Benchmark for CH5B9Br5Cs (P4/nmm)

Volume
- measured: 17.73 Å³/atom (150 K, diffraction)
- calculated, r2SCAN+rVV10: 17.36 Å³/atom